DFT results

Mn3 O6 W1 (R-3) by HSEsol (remark: not the ground state) => largest spin moment on one atom 4.554 μB, median energy of the optical transitions 7.101 eV; vs expt.: Mn3 O6 W1 (Ni3TeO6-type, R3): ordered moment 4.4 μB (for Mn, 5 K, neutron powder diffraction)
Fe1 Ge2 (P4/mmm), spins alternating (001) planes by WC => largest spin moment on one atom 0.137 μB; vs expt.: Fe1 Ge2 (I4/mcm): ordered moment 1.2 μB (for Fe)
Br5 I1 Mg2 Mn1 (Cm), spins ferromagnetic by HSE => largest spin moment on one atom 4.555 μB
α-O (C2/m) by MN15-L => largest spin moment on one atom 0.840 μB
CuAu-I-type PtMn, +2% biaxial strain in the (100) plane by r²SCAN => largest spin moment on one atom 4.160 μB, energy relative to the unstrained cell 12.26 meV/atom, mean in-plane stress, positive in tension 6.445 GPa; vs expt.: unstrained PtMn (P4/mmm): ordered moment 4.3 μB (powder, for Mn, 295 K, neutron diffraction)
Bi1 Cr2 Te6 (P-31m), spins alternating (11-20) planes by HSE => largest spin moment on one atom 3.226 μB
Co1 F6 Fe1 (R-3) by HSE => largest spin moment on one atom 4.242 μB
O1 P1 U1 (P4/nmm) by AM05+U+SOC => largest spin moment on one atom 1.672 μB, largest orbital moment on one atom, in size 3.166 μB
Cl4 Li2 Mn1 (I-42m), +1.6% biaxial strain in the (001) plane by HSE => largest spin moment on one atom 4.291 μB
Ag3 Ir1 Pt4 (P3m1) by r²SCAN (remark: doubtful) => largest spin moment on one atom 0.622 μB
H1 I1 Mn1 O1 (Pmc21) by HSE => largest spin moment on one atom 4.581 μB
Cu2 Fe1 Ga1 (Fm-3m), at 6 GPa by r²SCAN => largest spin moment on one atom 2.955 μB
La2 Ni1 O6 Pt1 (C2/m), spins up-up-down by HLE16 => largest spin moment on one atom 1.388 μB
Mo2 Se2 Te4 V1 (P3m1) by HSE => largest spin moment on one atom 1.434 μB
Nb3V2Ga4Sn2 (Pmmn) by GGA-PBE => largest spin moment on one atom 0.000 μB
Cr1 Cu2 Se4 Si1 (Pmn21), +2.4% biaxial strain in the (100) plane by HSE => largest spin moment on one atom 3.696 μB